## YGaAlN3 in No. 156
DFT-PBEsol results
static dielectric constant κ: 12

## barium indium tantalate in No. 123, -1% (110) biaxial strain
DFT-PBEsol results
remark: doubtful
conduction-band effective mass: 0.44 mₑ

## sudburyite (PdSb) in P63/mmc, +3% biaxial strain in the (10-10) plane
DFT-PBEsol results
density of states within about 0.2 eV of the Fermi energy: 0.467 states/eV per atom

## germanium in No. 206
GFN1-xTB (tight binding) results
longitudinal wave speed cL in a polycrystal: 4.486 km s⁻¹
polycrystalline transverse sound velocity: 2.500 km s⁻¹
Debye temperature from elastic constants: 293.3 K
lab value: Ge (Fd-3m): longitudinal speed of sound 5.18 km/s (293 K), transverse speed of sound 3.1 km/s (293 K); Ge (phase not stated): Debye temperature 374 K (low-temperature value)

## ordered Cd0.25Zn0.75Te in No. 115
Stillinger-Weber (force field) results
volume: 30 A^3/atom

## TaNbW2S8 in No. 65
PET-OMAD-S (machine-learned potential) results
remark: without LO-TO splitting
top zone-centre optical mode: 513 cm-1

## ordered Sn0.5Ge0.25Si0.25 in No. 115, -0.5% (001) biaxial strain
GFN1-xTB (tight binding) results
lowest ω_opt(Γ) (< 0 if imaginary): 18.23 cm-1

## CuMn4AlSe8 in No. 216
DFT (LDA) results
magnetic moment per atom: 1.1 μB/atom

## polar orthorhombic zirconia, +2% (100) biaxial strain
DFT-PBEsol results
volume: 12 A^3/atom
lab value: unstrained ZrO2 (Pca21): volume 11.28 Å³/atom (diffraction)

## NaCsSe in No. 129
DFT-HSE06 results
calculated band gap: 2.2 eV

## GdMg2 in Fd-3m
DFT-PBEsol results
magnetic moment per atom: 0.0 μB/atom

## WSTe in No. 160
r2SCAN+rVV10 results
remark: doubtful: it includes the strain energy of another functional's geometry
E_form: -0.4 eV/atom

## Mn2Fe4CdSn in No. 166
MACE-MPA-0 (machine-learned potential) results
bulk modulus B0: 118 GPa

## lithium bismuthate in No. 167
DFT-PBEsol results
remark: doubtful
direction-averaged hole mass mh (harmonic mean): 2.633 mₑ

## Ti4MnTl2 in I4/mcm
DFT-PBE results
magnetic moment per atom: 0.0 μB/atom

## Rb4KNaAu2O2 in No. 123, -3% (001) biaxial strain
DFT-PBEsol results
a: 5.384 Å
c-axis lattice parameter: 9.724 Å
ρ_calc: 4.889 g/cc
nearest-neighbor distance averaged over all atoms: 2.737 Å
minimum first-shell coordination distance d_min of K: 2.619 Å
longest K–neighbour distance in the first coordination sphere: 2.619 Å

## HgTe in F-43m, at 2 GPa
PBE+D3 results
volume: 34 A^3/atom
lab value: HgTe (F-43m) at ambient pressure: volume 33.50 Å³/atom (diffraction)

## ordered Sc0.5In0.5N in No. 8
DFT-HSE06 results
calculated smallest valence-to-conduction band gap at the same k-point: 2.051 eV

## DyCrO3 in Pnma
PBE+U results
a: 5.601 Å
unit cell dimension b: 7.648 Å
c-axis lattice parameter: 5.302 Å
lab value: a = 5.52, b = 7.552, c = 5.263 Å (diffraction, on the paper's own axes)

## yttrium oxytelluride in No. 139, -1% (001) biaxial strain
DFT-PBEsol results
lattice strain perpendicular to the (001) planes: 0.651 %

## ordered Hg0.5Zn0.5Te in No. 160
DFT-PBE results
volume: 33 A^3/atom

## Sc5InN6 in P2/m
PET-MAD-S 1.6 (machine-learned potential) results
remark: without LO-TO splitting
top zone-centre optical mode: 655 cm-1

## BaPbTiSnO6 in P42/mmc, -2.4% uniaxial strain along [001]
CHGNet 0.3.0 (machine-learned potential) results
volume: 13 A^3/atom

## FeCrVO6 in No. 102
PBE+U results
E_form: -2.0 eV/atom